* RhPd7 in R-3m: r²SCAN largest atomic moment 1.30 μB, magnetisation 0.42 T, size of the spin polarisation at Fermi level 58 %, lead of parallel spins over the best other order 27 meV per magnetic atom
* AgHg12Cd11O24 in C2/m: r²SCANh volume 16 Å³ per atom
* CaAgBi2 (112) in P4/nmm: r²SCAN+rVV10 surface energy 0.7 J/m²
* CdZnTe2 in I-42d: TASK calculated excess of the least direct gap over the band gap in TASK 0.00 eV
* GdPt4In in F-43m, (110) surface: r²SCAN surface energy 1.4 J/m²
* Sc2Ni3IrGe4 in P4mm: r²SCAN volume 15 Å³ per atom
* Pd3Bi2S2 (310) in I213: r²SCAN+rVV10 surface energy 0.9 J/m²
* rock-salt cadmium telluride (331): r²SCAN+rVV10 work function 5.1 eV [experimental value: CdTe (F-43m): work function 5.7 eV (p-type)]
* gamma-TiAl in P4/mmm, no spin: r²SCAN+rVV10 energy of formation -0.4 eV per atom [experimental value: TiAl (P4/mmm): formation enthalpy -72.7 kJ/mol]
* Tb32AgPo31 in Pm-3m: r²SCAN+rVV10 density 9.67 g/cm³, energy above competing phases 54 meV/atom, states at Fermi level 0.57 per eV per atom
* Nb4AlC3 MAX phase: r²SCAN+rVV10 shear modulus 156 GPa, Young's modulus 382 GPa [experimental value: shear modulus 127 GPa, Young's modulus 306 GPa (413 MAX phase)]
* alpha-molybdenum disilicide (110): PET-MAD, on structures that it relaxed and DFT didn't (remark: on (110), next to Mo) barrier to splitting adsorbed H2 by a learned potential, which relaxed the structures 0.30 eV, transition-state energy for splitting H2 by a learned potential, which relaxed the structures -0.39 eV
* In3GaP4 in P-43m: the study of doping limits (r²SCAN+rVV10, against HSE06's band edges) n-type doping limit below the conduction-band bottom -0.53 eV, p-type doping limit above the valence-band top -0.41 eV, lower doping limit -0.53 eV
* Ca2Pt2Sn (101) in C2/c: r²SCAN+rVV10 surface energy 1.1 J/m²
* Sc3Sn7 in Cmmm: r²SCAN volume 24 Å³ per atom
* Zn2GeSe4 in I-4, neutral v_Se defect: HSE06 change of the net moment by a vacancy 0.00 μB
* YPd2Si in Pnma: r²SCAN shear modulus 52 GPa, Young's modulus 138 GPa
* Mg4Se3S in R3m: r²SCAN+rVV10 net moment 0.0 μB per atom
* Tb2Ir2Ga in C2/c: r²SCAN (remark: 4f moments left out) net moment 0.0 μB per atom
* Sr2CoO4 in I4/mmm: r²SCAN (remark: the magnetic order is undecided) largest atomic moment 1.69 μB, magnetisation 0.26 T, size of the spin polarisation at Fermi level 66 %, lead of parallel spins over the best other order 0.0 meV per magnetic atom
* SrGaTaO5 in C2/c: an estimate of Ce³⁺'s light (r²SCAN+U ΔSCF and a learned potential's force constants, scaled to measurement) estimated energy of Ce³⁺'s 5d-4f emission 3.21 eV
* CaCu2SnSe4 in I-42m: r²SCAN density 4.85 g/cm³, energy above competing phases 105 meV/atom, cohesive energy 3.65 eV/atom
* Cd4ZnS5 in Cmc21: r²SCAN shear modulus 20 GPa, Young's modulus 53 GPa
* NiPd2Te2 in Ibam: r²SCAN bulk modulus 97 GPa